Simulation summary

| compound | symmetry | case | method | remark | result | lab value |
|---|---|---|---|---|---|---|
| MgAl | R-3m | (10-10) surface, 7.0 Å film | DFT (PBEsol) | - | surface energy 0.8 J/m² | - |
| tetradymite-type Sb2SeTe2 | - | - | PET-OMAD-S+D3(BJ) (machine-learned potential) | - | volume 28 Å³ per atom | volume 30.32 Å³/atom (302 K, diffraction) |
| calcium boride | Pm-3m | - | TPSS | - | calculated gap between filled and empty levels 0.034 eV | - |
| AlIn2N3 | Cmc21 | - | DFT (PBE) | - | volume 14 Å³ per atom | - |
| dhcp aluminium | - | neutral single vacancy (V_Al) (site 1 of 2), 36-atom cell, from the pure elements | PET-OMat-S (machine-learned potential) | - | formation energy 0.5 eV | - |
| FeOF | Pmn21 | neutral F vacancy, 24-atom cell | DFT (PBEsol) | - | mean outward shift of the defect site's first shell of neighbours 0.137 Å; largest shift of a host atom 0.221 Å | - |
| cubic inverse perovskite Ca3GeO | - | - | DFT (PBE) | doubtful | shear modulus (Hill average) 47.18 GPa; Young's modulus (Hill average) 110.7 GPa; elastic constant C11 114.8 GPa; elastic constant C12 27.43 GPa; elastic constant C44 49.65 GPa; Poisson's ratio (Hill average) 0.174 | - |
| ZnSnSb2 | I-42d | (110) surface, 8.9 Å film | HSEsol | - | ionization energy 4.9 eV | - |
| Sr2TiO4 | Immm | neutral Sr vacancy, under -0.75% of biaxial strain in the (100) plane, 35-atom cell | WC | - | calculated widest gap near the Fermi level 2.120 eV; calculated gap between filled and empty levels 0.000 eV | Sr2TiO4 (I4/mmm): optical gap 3.46 eV (from a Tauc plot for an indirect gap, at an unstated temperature, by diffuse reflectance, on a powder) |
| ferroelectric lithium metatantalate | - | (11-20) surface plane, 7.7 Å film | DFT (PBE) | - | electron affinity 3.9 eV | - |
| SnGeSe2 | R3m | (11-20) surface plane, 4.1 Å film | HSE06@PBE | - | ionization energy 5.3 eV | - |
| W2SSeTe2 | P3m1 | neutral vacancy on the selenium sublattice (V_Se), 24-atom cell | PBE0@PBE | - | calculated widest gap near the Fermi level 1.428 eV; calculated gap between filled and empty levels 1.428 eV | - |